{"formula": "3R-MoSe2", "sg": "R3m", "case": "(0001) in-plane biaxial strain of -1.5%", "xc": "rev-vdW-DF2", "harmonic average of the effective mass of holes over crystal directions [m_0]": 1.065, "strain-induced change in total energy [meV/atom]": 6.201, "⟨σ∥⟩ (tension positive) [GPa]": -3.203, "experimental value": "MoSe2 (P63/mmc): hole mass 0.6 m_e (monolayer, 80 K, micro-ARPES)"}
{"formula": "TiSi2O6", "sg": "C2", "case": "-3% biaxial strain in the (001) plane", "xc": "WC", "harmonic average of the effective mass of holes over crystal directions [m_0]": 2.690}
{"formula": "R8 Si", "xc": "EDIP (force field)", "remark": "doubtful: it relaxed to a cell whose proportions differ from the given one's by over 8%", "cell volume per atom [A^3/atom]": 19, "experimental value": "Si (Fd-3m): volume 20.02 Å³/atom (298 K, diffraction)"}
{"formula": "YNi3", "sg": "Pm-3m", "xc": "r2SCAN", "net magnetization [μ_B/atom]": 0.1, "experimental value": "YNi3 (R-3m): saturation moment per atom 0.03 μB (magnetic measurement)"}
{"formula": "rhombohedral N2 Si1 Zn1", "sg": "R3m", "xc": "r²SCAN+rVV10", "cell volume per atom [A^3/atom]": 10}
{"formula": "monoclinic ordered In0.75Ga0.25N", "sg": "Cm", "xc": "PBEsol", "remark": "doubtful: it includes the strain energy of another functional's geometry", "ΔEf [eV/atom]": -0.1}
{"formula": "PbSnTe2", "sg": "P4/mmm", "case": "+0.8% uniaxial strain along [001]", "xc": "r2SCAN", "computed band gap Eg [eV]": 0.3}
{"formula": "orthorhombic Al1 Ga1 P1 Sb1", "sg": "Pmm2", "xc": "LDA", "remark": "without LO-TO splitting", "maximum zone-center phonon frequency (no LO-TO splitting) [cm⁻¹]": 406}